Computed values

crystal & symmetry & experimental value & functional & compression modulus [GPa] \\
\hline
Al₄BP₅ & R3m, No. 160 & - & PET-OMAD-S (machine-learned potential) & 90 \\
germanium dioxide & Ama2, No. 40 & GeO2 (P42/mnm): bulk modulus 247 GPa (powder, diamond-anvil X-ray diffraction) & DFT-PBEsol & 29 \\